Computed values

At the GGA-PBEsol level, ordered TiP0.25Sb0.75 (space group Cmmm, No. 65) shows a mean atomic volume of 19.4 Å^3/atom.

At the HSE06+D3(BJ) level, WMoS4 (space group P-6m2) shows a mean atomic volume of 16.7 Å^3/atom.

At the DFT-LDA level, rocksalt CTa (space group Fm-3m, No. 225) (ε_[111] = -1.5%, uniaxial) shows a mean atomic volume of 10.7 Å^3/atom. As measured, unstrained CTa (Fm-3m) has a volume of 11.04 Å³/atom (diffraction).

At the GGA-PBEsol level, SeZn (space group P6222, No. 180) shows a mean atomic volume of 20.1 Å^3/atom. As measured, SeZn (F-43m) has a volume of 22.76 Å³/atom (diffraction).